{"compound": "Heusler AlRu2Ti", "system": "neutral Ti antisite on the Ru site (Ti_Ru), 32-atom simulation cell, with respect to the elemental phases", "method": "SevenNet-0 (machine-learned potential)", "formation energy [eV]": 0.67}
{"compound": "AgTe3", "space_group": "Im-3m, #229", "method": "revPBE+D3(BJ)", "calculated band gap [eV]": 0.00, "experimental value": "AgTe3 (phase not stated): band gap 0 eV (a metal, no gap)"}
{"compound": "InN", "system": "film with its surfaces parallel to the (11-20) planes, approximately 7 Å thick", "method": "GGA-PBEsol", "lattice constant a [Å]": 5.716, "lattice constant b [Å]": 6.129, "mean distance to the nearest neighbour [Å]": 2.099, "height between the outermost atoms [Å]": 5.406}
{"compound": "Pt3Si2", "space_group": "Cmcm", "method": "PET-OMat-S (machine-learned potential)", "formation energy [eV per atom]": -0.67}
{"compound": "MnP", "space_group": "Pnma, #62", "system": "(001) surface, 8.7 Å slab", "method": "r²SCAN", "density of states within about 0.2 eV of the Fermi level [states/eV per atom]": 0.664, "spin polarisation near the Fermi level [%]": -9.56, "largest spin moment on one atom [μB]": 2.590}
{"compound": "FeNiSb", "space_group": "R3m, #160", "system": "neutral vacant Sb site (Va_Sb), periodic cell with 24 atoms", "method": "r²SCAN", "remark": "doubtful", "net spin moment of the cell [μB]": 0.026, "largest spin moment on one atom [μB]": 3.295}
{"compound": "rammelsbergite (NiAs2)", "space_group": "Pnnm", "system": "(100) surface, 11.8 Å film", "method": "PET-OMat-S (machine-learned potential)", "surface energy [J/m²]": 1.20}
{"compound": "MgO", "space_group": "Fm-3m, #225", "system": "(001) surface, 12.6 Å slab", "method": "GGA-PBEsol", "electron affinity [eV]": 1.55, "experimental value": "MgO (Fm-3m): electron affinity 1 eV"}
{"compound": "CSn", "space_group": "P6_3mc, #186", "system": "(10-10) surface, 9.2 Å layer with hydrogen surface passivation", "method": "GGA-PBE", "remark": "doubtful: it includes the strain energy of another functional's geometry", "surface energy relative to the bulk and H2 molecules [J/m²]": -0.186}
{"compound": "PtSi4Ti3", "space_group": "Pm, #6", "method": "r²SCAN", "remark": "doubtful: it includes the strain energy of another functional's geometry", "formation energy [eV per atom]": -0.59}
{"compound": "C", "space_group": "Fmmm, #69", "system": "neutral C self-interstitial (C_i), periodic cell with 24 atoms", "method": "rev-vdW-DF2", "largest shift of a host atom [Å]": 0.748}
{"compound": "Al3BIn2N6", "space_group": "P1, #1", "method": "GGA-PBEsol", "static dielectric constant": 11.2}
{"compound": "TiMoAl4", "space_group": "Amm2", "system": "neutral Ti vacancy, under -1% of biaxial strain in the (010) plane (on the ordered crystal's own axes), 36-atom cell, from the pure elements", "method": "GGA-PBEsol", "formation energy [eV]": 1.84}
{"compound": "CsLiO4Te", "space_group": "I-4, #82", "system": "(100) surface, 9.1 Å slab", "method": "SevenNet-0+D3(BJ) (machine-learned potential)", "surface energy [J/m²]": 0.39}
{"compound": "quartz (O2Si)", "space_group": "P3_221, #154", "system": "(0001) surface, 7.4 Å slab", "method": "HSEsol", "calculated smallest direct gap [eV]": 5.133, "experimental value": "bulk O2Si (P42/mnm): optical gap 8.75 eV (single crystal, 290 K, optical absorption threshold)"}
{"compound": "InGaSe2", "space_group": "Cm", "system": "sheet, 2 layers", "method": "PBE+D3(BJ)", "electron affinity [eV]": 4.35}